PBE0 predicts that β-InSe (P63/mmc) has a theoretical electronic band gap of 1.7 eV. As measured, InSe (P63/mmc) has a band gap of 1.28 eV.
GW (G0W0 from PBE) predicts that Tl2TeCl6 (Fm-3m) (-2% uniaxial strain along [001]) has a theoretical electronic band gap of 3.2 eV.
HSE06@PBE predicts that In3GaAl2N6 (P3m1) has a theoretical electronic band gap of 1.6 eV.
LDA predicts that In6As5N (P31m) has a theoretical electronic band gap of 0.0 eV.
TPSS gives Hg2STe (R-3m) a theoretical electronic band gap of 0.0 eV.
HSE06@PBE gives Li4SrSe2I2 (P4/mmm) a theoretical electronic band gap of 3.1 eV.
LDA gives Ta2RuN3 (P-6) a theoretical electronic band gap of 0.0 eV.
rev-vdW-DF2 gives SnSb2Se2Te2 (R3m) (+3% uniaxial strain along [1-100], other dimensions held) a theoretical electronic band gap of 0.0 eV.
optB88-vdW gives CdCN2 (R-3m) a theoretical electronic band gap of 2.3 eV.
PBE predicts that CrTaN2 (P4/mmm) (no spin) has a theoretical electronic band gap of 0.0 eV.
mBJ predicts that CdZn2S2Se (P3m1) (+2.4% biaxial strain in the (0001) plane, other dimensions held) has a theoretical electronic band gap of 2.2 eV.
GLLB-SC predicts that SnSiC2 (P-4m2) (+0.8% biaxial strain in the (001) plane) has a theoretical electronic band gap of 2.2 eV.
r²SCAN+rVV10 predicts that ZrPtSe4 (P2/m) has a theoretical electronic band gap of 0.3 eV.
PBEsol predicts that GeZrO4 (Cmmm) has a theoretical electronic band gap of 1.4 eV.
HSE06@PBE gives Y2SSe2 (P-6m2) (-1% biaxial strain in the (0001) plane) a theoretical electronic band gap of 1.8 eV.
PBE gives Tl3ClBr2 (P-6m2) (-1.2% biaxial strain in the (0001) plane) a theoretical electronic band gap of 2.2 eV.